Calculated properties

Stillinger-Weber (force field) predicts that monoclinic Cd₆TeS₄Se (Cm) has a volume of 26.7 Å³/atom.
r²SCAN+SOC gives L12 Pt₃In (+2.4% strain applied along the [001] axis) a volume of 16.3 Å³/atom. Experimentally, unstrained Pt3In (Pm-3m) has a volume of 15.86 Å³/atom (diffraction).